Crystal	Symmetry	Theory	Calculated E_g (direct) [eV]	lab value
rhombohedral Al6As4PSb	R3, #146	mBJ	2.157	-
cubic MgTe	F-43m, #216	PBE0	4.053	band gap 3.6 eV